DFT results

optB86b-vdW run on ordered Sn₀.₅Ge₀.₅As in #122 finished: V/N = 24.9 A^3/atom
PET-MAD-S 1.6 (machine-learned potential) run on ZnCd2C3N6 in C2/m, at 16 GPa finished: V/N = 10.6 A^3/atom
r²SCAN run on CdZn3Se3Te in Cm, +3% uniaxial strain along [001] finished: V/N = 26.0 A^3/atom
r2SCAN+D3(BJ) run on intermetallic Nb₅Pd in #65, +1% equibiaxial strain in (010) finished: V/N = 17.3 A^3/atom
PET-OMat-S (machine-learned potential) run on PbCdSn2Sb4 in I-4 finished: V/N = 39.2 A^3/atom
GGA-PBEsol run on Mg2NF in R-3m finished: V/N = 11.1 A^3/atom; vs observed: Mg2NF (I41/amd): volume 11.00 Å³/atom (diffraction)
r2SCAN+SOC run on lithium copper bismuth sulfide Li₂CuBiS₄ in #121 finished: V/N = 21.4 A^3/atom
r²SCAN run on intermetallic Cd₂SnPbBi₄ in #82 finished: V/N = 39.1 A^3/atom
GGA-PBEsol run on potassium sodium phosphide KNa₂P in #71 finished: V/N = 23.0 A^3/atom
r²SCAN run on ordered Sn₀.₅Si₀.₅O₂ in #82, at 2.5 gigapascals finished: V/N = 15.9 A^3/atom
HISS+SOC run on AlB₃N₃As in #160 finished: V/N = 8.7 A^3/atom
GGA-PBEsol run on BiSeO in I4/mmm, at 2 GPa finished: V/N = 19.8 A^3/atom
GGA-PBEsol run on barium calcium cadmium antimonide BaCaCdSb₂ in #36 finished: V/N = 32.0 A^3/atom
r²SCAN run on platinum iridium silicide PtIrSi in #129 finished: V/N = 14.9 A^3/atom
SevenNet-0 (machine-learned potential) run on HfSi₄C₅ in #156 finished: V/N = 11.5 A^3/atom
r²SCAN run on magnesium mercury zinc sulfide MgHg₂Zn₃S₆ in #156 finished: V/N = 22.1 A^3/atom